* InGaO₃ II: r2SCAN density 6.667 g/cm³, mean distance to the nearest neighbour 1.992 Å, lattice constant a 3.329 Å, lattice constant c 12.07 Å, mean distance from the O site to its first shell of neighbours 2.077 Å [experiment: a = 3.31, c = 12.039 Å (diffraction)]
* ZrSiO4 (space group Pmn21): PBE theoretical band gap 2.54 eV [experiment: ZrSiO4 (amorphous): band gap = 6.0 eV]
* 2H-SiC (space group P63mc): PBE volume 10.5 Å³/atom [experiment: volume = 10.34 Å³/atom (diffraction)]
* gadolinium hexaboride (space group Pm3̄m), at 2.5 GPa: MACE-MPA-0 (machine-learned potential) volume 9.8 Å³/atom [experiment: GdB6 (Pm-3m) at ambient pressure: volume = 9.93 Å³/atom (diffraction)]
* wurtzite cadmium(II) selenide, +2.4% biaxial strain in the (0001) plane: PET-OMAD-S (machine-learned potential) volume 28.9 Å³/atom [experiment: unstrained CdSe (P63mc): volume = 28.05 Å³/atom (diffraction)]
* La₂BiFeO₆ (space group P6̄m2): TPSS density of states within about 0.2 eV of the Fermi level 0.283 states/eV per atom, spin polarisation near the Fermi level 3.32 %, largest spin moment on one atom 3.613 μB
* BiSbTe₃ (space group R3m), +1.5% shear strain between [11-20] and [1-100]: PBE+D3(BJ) energy relative to the unstrained cell 0.679 meV/atom, shear stress 0.445 GPa
* NiCo₅Pd₂ (space group P3m1), +3% biaxial strain in the (0001) plane: PBE volume 12.7 Å³/atom
* La2RuAlO6 (space group P4/mmm): SevenNet-0 (machine-learned potential) lowest optical phonon at the zone centre (negative if imaginary) -83.53 cm⁻¹
* lead ferrotantalate (space group Fm3̄m), +1% uniaxial strain along [111]: vdW-DF-C09 (remark: not the ground state) largest spin moment on one atom 3.969 μB [experiment: unstrained Pb2FeTaO6 (alloy, R3m): ordered moment = 3.08 μB (for Fe, 10 K, neutron powder diffraction)]
* BeTe (space group F-43m): HSE06 theoretical smallest direct gap 4.485 eV [experiment: smallest direct gap = 4.1 eV (298 K)]
* ReTe2 (space group R3m): MACE-MPA-0 (machine-learned potential) (remark: doubtful: it includes the strain energy of another functional's geometry) formation energy 0.22 eV/atom
* tetragonal perovskite lead titanium oxide, -0.75% uniaxial strain along [001]: PBE volume 14.0 Å³/atom [experiment: unstrained PbTiO3 (P4mm): volume = 12.63 Å³/atom (diffraction)]
* LaNi₂Sn₂ (space group I4/mmm): SCAN theoretical band gap 0.00 eV
* Ba2TiSnO6 (space group Pmm2), +0.8% uniaxial strain along [001]: PBEsol (remark: doubtful) hole mass (harmonic mean over directions) 1.122 m_e
* GeSi5N8 (space group Pm), -1% biaxial strain in the (001) plane: PBEsol theoretical smallest direct gap 4.211 eV
* Zr₂TiGeO₈ (space group Cm), +3% biaxial strain in the (100) plane: r2SCAN lattice constant a 12.24 Å, lattice constant b 3.967 Å, lattice constant c 7.060 Å, density 4.379 g/cm³, mean distance to the nearest neighbour 1.897 Å, shortest distance from Ti to its first shell of neighbours 1.814 Å
* C₅Si (space group P3m1), -0.75% biaxial strain in the (0001) plane: PBEsol volume 7.1 Å³/atom
* barium magnesium niobium oxide (space group P3̄m1): WC hole mass (harmonic mean over directions) 1.216 m_e
* aluminium selenide (space group R3): PBEsol+D3(BJ) volume 23.3 Å³/atom [experiment: Al2Se3 (Cc): volume = 24.63 Å³/atom (diffraction)]
* trimanganese carbide (space group Pnma): LDA (remark: doubtful) density of states within about 0.4 eV of the Fermi level 1.082 states/eV per atom
* MgSnTa₂O₈ (space group Amm2), +1% biaxial strain in the (010) plane: AM05 volume 14.0 Å³/atom
* NaLiSiH₆ (space group F4̄3m): r2SCAN hole mass (harmonic mean over directions) 0.624 m_e
* SiGe₅ (space group I4̄m2), at 4.5 GPa: rev-vdW-DF2 volume 21.5 Å³/atom